Calculated properties

compound; symmetry; measured; theory; remark; ΔHf [eV atom⁻¹]
orthorhombic BaGaSi; No. 47; -; HSE06; -; -0.50
orthorhombic NdGeBi; No. 63; -; r2SCAN; -; -0.75
CsRb2AuF4; Imm2; -; LDA; -; -2.19
hexagonal CoGe2Al6; No. 189; -; r2SCAN; -; -0.12
K6Hg3O; C2/m; -; optPBE-vdW; -; -0.51
1T-molybdenum(IV) telluride; -; MoTe2 (P21/m): formation enthalpy -84 kJ/mol, or -0.2902 eV/atom (powder, 298.15 K, quoted from O'Hare and Hope); RPA@PBEsol; doubtful: it includes the strain energy of another functional's geometry; -0.14
Cu2ZnSnSeS3; Cm; -; mBEEF; doubtful: it includes the strain energy of another functional's geometry; -0.46
monoclinic Y6As2PSb3; No. 12; -; PBEsol; -; -1.39
monoclinic As2O2S; No. 15; -; PBEsol; -; -0.73
cubic YLu3Ni4Sb4; No. 215; -; SCAN+rVV10; doubtful: it includes the strain energy of another functional's geometry; -0.98
Hg3Mn3Se4Te2; P3m1; -; MACE-MPA-0 (machine-learned potential); not the ground state; -0.25
tetragonal Ti5Mo3; No. 123; -; PET-MAD-S 1.6 (machine-learned potential); -; -0.09
MoWPt8; P4/m; -; MACE-MPA-0 (machine-learned potential); -; -0.27
tetragonal ScTiPt2; No. 123; -; HSE06; doubtful: it includes the strain energy of another functional's geometry; -1.15
rhombohedral KCa2InCl6; No. 146; -; PBEsol; -; -2.04
monoclinic Au2CrInO4; No. 12; -; PBEsol; not the ground state; -1.09
rhombohedral YInSe3; No. 160; -; r2SCAN+D3(BJ); -; -1.43
tetragonal Na2CuPS4; No. 82; -; HSE06; -; -0.78
triclinic MgAs4O8; No. 2; -; OFR2; doubtful: it includes the strain energy of another functional's geometry; -1.27
rhombohedral Ca2LiO2Br; No. 166; -; SevenNet-0 (machine-learned potential); -; -2.40
cubic SrPbAlNbO6; No. 216; -; HSE06; -; -2.69
SrLaAuGa; F-43m; -; HSE06; -; -0.59
tetragonal CaRu2BGe2; No. 123; -; PET-OMAD-S (machine-learned potential); -; -0.50
rhombohedral Sn2Si7C; No. 160; -; LDA; doubtful: it includes the strain energy of another functional's geometry; 0.25